Computed values

- WMoS3Se, vanadium replacing W in a sheet, 1 in 6: HSE06 (remark: doubtful) work function 6.33 eV
- InGaP2 [P4/mmm, no. 123]: LDA density of states within about 0.4 eV of the Fermi level 0.481 states/eV per atom
- HfRh2Co [P4/mmm, no. 123], neutral antisite Co on the Hf sublattice, 32-atom cell: r2SCAN+rVV10 density of states within about 0.4 eV of the Fermi level 0.661 states/eV per atom, spin polarisation near the Fermi level -40.77 %, net spin moment of the cell 23.31 μB, largest spin moment on one atom 2.296 μB
- BaFeRhP2 [I-4m2, no. 119], (100) facet, 5.8 Å film: PBEsol density of states within about 0.2 eV of the Fermi level 0.757 states/eV per atom, spin polarisation near the Fermi level -21.25 %, largest spin moment on one atom 1.412 μB
- Nb5Ga3, film, in (101) orientation,, about 11 Å thick, with Hf for the outermost Nb: PBEsol density of states within about 0.2 eV of the Fermi level 0.891 states/eV per atom
- Co2PtPd [P4/nmm, no. 129], (100) facet, 6.6 Å film: PBEsol mean distance to the nearest neighbour 2.448 Å, distance between the film's outermost nuclei 5.478 Å, shortest distance between two atoms 2.319 Å
- Cs2GeBr5I [I4mm, no. 107]: LDA mean electron effective mass 0.31 m_e
- BeZn3S4 [I-42m, no. 121]: r2SCAN volume 18.1 Å³/atom
- FeCo3Pd2 [P-3m1, no. 164], (10-10) facet, 9.0 Å film: HSE06 density of states within about 0.2 eV of the Fermi level 0.281 states/eV per atom, spin polarisation near the Fermi level -15.72 %, largest spin moment on one atom 3.204 μB
- In4Ga4As3Sb5 [P1, no. 1], Se replacing As (site 2 of 2), 1 in 6: vdW-DF-cx calculated gap between filled and empty levels 0.000 eV
- Nb2Mo2AlC3 [P63/mmc, no. 194], W replacing Mo, 6.25% W: PBEsol density of states within about 0.4 eV of the Fermi level 0.459 states/eV per atom
- Ge3Si5C6 [P1, no. 1], B replacing C (site 6 of 6), 1 in 12: r2SCAN lattice constant a 3.194 Å, lattice constant b 5.662 Å, lattice constant c 10.13 Å, mean distance from the doped site to its 4 nearest neighbours 1.966 Å, change in volume per atom 1.101 %
- Hf3Ta2Ga3 [P63/mcm, no. 193], Si replacing Ga, 1 in 12: AM05 (remark: doubtful: it includes the strain energy of another functional's geometry) substitution energy -1.14 eV
- TaPd2, film, in (001) orientation,, about 12 Å thick, with Pt for the outermost Pd: LDA work function 5.75 eV
- MgPt4Zn2Ge [P4/mmm, no. 123]: SCAN+rVV10 density of states within about 0.4 eV of the Fermi level 0.254 states/eV per atom
- Nb4VSn2 [R-3m], (10-11) surface, 8.0 Å film: LDA density of states within about 0.2 eV of the Fermi level 1.055 states/eV per atom, spin polarisation near the Fermi level -0.32 %, largest spin moment on one atom 0.531 μB
- L10 NiFe [P4/mmm, no. 123], Sn replacing Fe, 1 in 16: r2SCAN (remark: doubtful: it includes the strain energy of another functional's geometry) substitution energy 0.56 eV
- BaAg2SiSTe3 [P1, no. 1], neutral antisite S on the Te sublattice (site 2 of 3), 32-atom cell: PBEsol mean outward shift of the defect site's first shell of neighbours -0.024 Å, largest shift of a host atom 0.183 Å
- SrAgVTe3 [P21/m]: r2SCAN volume 28.1 Å³/atom
- VIr3 [Pm-3m]: MVS density of states within about 0.4 eV of the Fermi level 0.608 states/eV per atom
- silver tetrathiophosphate (Ag3PS4) [Pmn21, no. 31], Ir replacing P, 1 in 4: DSH calculated widest gap near the Fermi level 1.810 eV, calculated gap between filled and empty levels 1.810 eV; vs measured: undoped Ag3PS4 (Pmn21): band gap 2.43 eV (powder, diffuse reflectance)
- GaAlAsSb [Pmc21, no. 26]: BEEF-vdW (remark: doubtful: the gap is so narrow that the bands may be inverted) hole mass (harmonic mean over directions) 0.104 m_e
- Zr2Ta3C5 [R-3m, no. 166]: PET-OMAD-S (machine-learned potential) shear modulus (Hill average) 164.8 GPa, Young's modulus (Hill average) 410.3 GPa, elastic constant C11 475.4 GPa, elastic constant C12 145.5 GPa, elastic constant C13 182.0 GPa, elastic constant C33 439.1 GPa
- Hf2Zr2Nb3N7 [C2/m]: optB88-vdW density of states within about 0.4 eV of the Fermi level 0.364 states/eV per atom
- Sc3As2S [Immm]: PET-MAD-S 1.6 (machine-learned potential) shear modulus (Hill average) 58.70 GPa, Young's modulus (Hill average) 143.3 GPa, Poisson's ratio (Hill average) 0.220, longitudinal speed of sound in a polycrystal 6.051 km/s, transverse speed of sound in a polycrystal 3.624 km/s, elastic Debye temperature 442.7 K
- Hf2ZrW3N6 [P3]: PBEsol density of states within about 0.4 eV of the Fermi level 0.162 states/eV per atom, energy of mixing from HfWN2 and ZrWN2 in the P-6 structure 2.270 meV/atom
- AuNi5Te8 [I-4m2, no. 119], neutral Te-site vacancy (next to 4 Ni), 28-atom cell: r2SCAN mean outward shift of the defect site's first shell of neighbours 0.524 Å, largest shift of a host atom 1.534 Å
- BaMgAuGa2 [Imm2, no. 44], (100) facet, 6.7 Å film: r2SCAN surface energy 0.86 J/m2
- NaCuS [P63/mmc], neutral O interstitial, 24-atom cell: LDA calculated widest gap near the Fermi level 0.565 eV, calculated gap between filled and empty levels 0.565 eV
- beta-TeI [C2/m], neutral Te vacancy (5-fold site), 24-atom cell: PBEsol+D3 calculated widest gap near the Fermi level 0.352 eV; vs measured: undoped TeI (β, C2/m): band gap 0.78 eV (single crystal, thermal gap from conductivity, electrical conductivity vs temperature)
- VPt [P4/mmm, no. 123]: PBEsol density of states within about 0.2 eV of the Fermi level 0.675 states/eV per atom, mean Fermi velocity 4.686 10⁵ m/s
- BaAg2Sn2 [I4/mmm, no. 139], La replacing Ba, 1 in 5: r2SCAN+SOC density of states within about 0.4 eV of the Fermi level 0.358 states/eV per atom